Simulation summary

1. ZrNbBi (I4/mmm): r²SCAN+rVV10 calculated Eg 0.00 eV
2. Rb11La8Ta12O48H (#1): DFT-HSE06 calculated Eg 5.93 eV
3. Al5Ga2RbO2N6 (#36): DFT-HSE06 calculated Eg 4.06 eV
4. sulvanite-type TaCu3S4 (#215): DFT-HSE06 calculated Eg 2.98 eV; vs measured: band gap 2.83 eV (powder, optical spectroscopy)
5. Hg2PdAu2F18 (P-3): DFT-HSE06 calculated Eg 3.70 eV
6. Ac3Mg3Ni2Zn (P-62m): DFT-PBEsol calculated Eg 0.00 eV
7. ZnLi2F4 (#148): DFT-HSE06 calculated Eg 7.70 eV
8. BiSc3B4O12 (#148): DFT-HSE06 calculated Eg 5.21 eV
9. W7PaInCa23O48 (#2): r²SCANh calculated Eg 4.03 eV
10. Ti3YO6 (#2): DFT-r2SCAN calculated Eg 0.00 eV
11. BiSr3I3 (#221): DFT-HSE06 calculated Eg 1.85 eV
12. Ba2SiS4 (#11): DD-RSH-CAM with spin-orbit coupling calculated Eg 4.88 eV